Simulation summary

r2SCAN run on KCO2F (space group I41cd) finished: formation energy from the elements = -1.9 eV/atom
r²SCAN+rVV10 run on MgO2 (space group Pa-3) finished: formation energy from the elements = -1.9 eV/atom [experiment: formation enthalpy -2.152 eV/atom (298 K)]
r²SCAN+rVV10 run on LaPBr (space group No. 12) finished: formation energy from the elements = -1.7 eV/atom
r2SCAN run on Y2RhSi2 (space group C2/m) finished: formation energy from the elements = -1.0 eV/atom
r2SCAN run on Bi2RbF7 (space group No. 5) finished: formation energy from the elements = -2.7 eV/atom
r2SCAN run on TaAgB2O6 (space group No. 31) finished: formation energy from the elements = -2.4 eV/atom
r2SCAN run on Ho2Pd3Sb2 (space group Pn-3m) finished: formation energy from the elements = -1.0 eV/atom
PBEsol run on BiTlO2 (space group No. 11) finished: formation energy from the elements = -1.0 eV/atom
r²SCAN+rVV10 run on VNaF6 (space group No. 148) finished: formation energy from the elements = -3.0 eV/atom
r²SCAN+rVV10 run on VBr3 (space group No. 193) finished: formation energy from the elements = -1.1 eV/atom [experiment: VBr3 (R-3): formation enthalpy -433.5 kJ/mol (298 K)]
r2SCAN run on Heusler InAu2La (space group No. 225) finished: formation energy from the elements = -0.8 eV/atom
HSE06 run on FeKO2 (space group No. 152) finished: formation energy from the elements = -1.7 eV/atom [experiment: FeKO2 (Pbca): formation enthalpy -691 kJ/mol (298 K, thermochemical tables)]